Calculated properties

## Ta$_{4}$Nb$_{3}$ [P6/mmm, hexagonal], -2.4% biaxial strain in the (0001) plane
hybrid DFT (HSE06) results
calculated band gap: 0.0 eV

## purple plague (AuAl$_{2}$), -1.5% biaxial strain in the (111) plane
hybrid DFT (HSE06) results
calculated band gap: 0.0 eV
measured: unstrained AuAl2 (Fm-3m): band gap = 0 eV (a metal, no gap)

## TaVMo$_{2}$ [Cmmm, orthorhombic]
r2SCAN+D3(BJ)-ATM results
calculated band gap: 0.0 eV

## LiZrIrGe [F$\bar{4}$3m, cubic]
MS2 results
calculated band gap: 1.7 eV

## ordered In$_{0.5}$Ga$_{0.5}$P$_{0.5}$Sb$_{0.25}$As$_{0.25}$ [P2, monoclinic]
sX-LDA results
calculated band gap: 0.2 eV

## Au2ZnGe [Fm-3m]
hybrid DFT (HSE06) results
calculated band gap: 0.0 eV

## In$_{2}$AlP$_{2}$As [I$\bar{4}$m2, tetragonal]
DFT (PBEsol) results
calculated band gap: 0.9 eV

## Sr$_{2}$CN$_{2}$Cl$_{2}$ [C2/m, monoclinic]
DFT (PBEsol) results
calculated band gap: 4.2 eV

## HfCoPt$_{2}$ [P4/mmm, tetragonal]
HISS results
calculated band gap: 0.0 eV

## YPb2 [Cmcm], -0.75% biaxial strain in the (100) plane
HSEsol+SOC results
calculated band gap: 0.0 eV

## ordered KNaS$_{0.5}$Te$_{0.5}$ [P4mm, tetragonal]
DD-RSH-CAM results
calculated band gap: 3.6 eV

## Y$_{4}$AgAl$_{3}$ [Pmmm, orthorhombic], on the lattice of Sc4AgAl3
TPSS results
calculated band gap: 0.0 eV

## NbIrLi [P$\bar{6}$2m, hexagonal], on the lattice of NbIrZn
HSE12s results
calculated band gap: 0.0 eV

## ordered Mg$_{0.125}$Zn$_{0.875}$O [P3m1, trigonal], -1.5% biaxial strain in the (0001) plane
hybrid DFT (HSE06) results
calculated band gap: 2.8 eV

## Cd2Fe3Si [R-3m]
DFT (LDA) results
calculated band gap: 0.0 eV

## SrPdH$_{4}$ [Immm, orthorhombic], +3% shear strain between [001] and [100]
DFT (r2SCAN) results
calculated band gap: 1.9 eV

## CaYSeS [R3m, rhombohedral], +2.4% shear strain between [0001] and [1-100]
optPBE-vdW results
calculated band gap: 0.0 eV

## ScRhNi$_{2}$ [P4/mmm, tetragonal]
hybrid DFT (HSE06) results
remark: doubtful: it relaxed to a cell whose proportions differ from the given one's by over 8%
calculated band gap: 0.0 eV

## HfO$_{2}$ [C2/m, monoclinic]
DFT (PBEsol) results
calculated band gap: 4.5 eV
measured: HfO2 (phase not stated): band gap = 5.6 eV (approximate, gate dielectric)

## MgCdZn2Se4 [I-42m]
CAM-B3LYP results
calculated band gap: 4.9 eV

## CrB-type NbB [Cmcm, orthorhombic], +1.5% biaxial strain in the (010) plane
hybrid DFT (HSE06) results
calculated band gap: 0.0 eV
measured: unstrained NbB (Cmcm): band gap = 0 eV (a metal, no gap)

## HfPtPdAu [I$\bar{4}$m2, tetragonal]
r2SCAN+rVV10 results
calculated band gap: 0.0 eV

## Pb2Ge3Si3 [Amm2]
mBEEF results
calculated band gap: 0.0 eV

## chalcopyrite CuInS2 [I-42d]
DFT (PBEsol) results
remark: doubtful: the gap is so narrow that the bands may be crossed or inverted
calculated band gap: 0.0 eV
measured: band gap = 1.53 eV (chalcopyrite, 300 K)